Calculated properties

Within r²SCAN+rVV10, MgPd2Ag (space group P4/mmm) (remark: doubtful: it includes the strain energy of another functional's geometry) is found to have a formation energy from the elements of -0.42 eV per atom.
Ti4RhPd (space group No. 123) was studied in AM05, where its formation energy from the elements equals -0.55 eV per atom.
Cd2N2SeS5 (space group No. 1) was studied in rVV10, where its formation energy from the elements equals 0.09 eV per atom.
Within r2SCAN, Ag3InGa2O6 (space group No. 12) is found to have a formation energy from the elements of -1.35 eV per atom.
Within PET-MAD-S 1.6 (machine-learned potential), Cs4H3Br (space group Pmmm) is found to have a formation energy from the elements of -0.69 eV per atom.
Within PET-OMAD-S (machine-learned potential), Rh5Ru (space group P4/mmm) is found to have a formation energy from the elements of 0.01 eV per atom.
Within HSE06, AlN (space group No. 136) is found to have a formation energy from the elements of -1.48 eV per atom. In experiments on AlN (P63mc), the formation enthalpy is -318 kJ/mol (298 K, Kubaschewski thermochemical tables).
HfCo2Si2 (space group No. 139) was studied in SevenNet-0 (machine-learned potential), where its formation energy from the elements equals -0.80 eV per atom.
Within PBEsol, Sb2Ti4O11 (space group No. 12) is found to have a formation energy from the elements of -2.57 eV per atom.
ZnNi2In (space group No. 123) was studied in r2SCAN, where its formation energy from the elements equals -0.14 eV per atom.
AuCuCoSn (space group No. 156) was studied in HSE06, where its formation energy from the elements equals 0.35 eV per atom.
Ir2AuZn3 (space group No. 123) was studied in PET-OMAD-S (machine-learned potential), where its formation energy from the elements equals -0.19 eV per atom.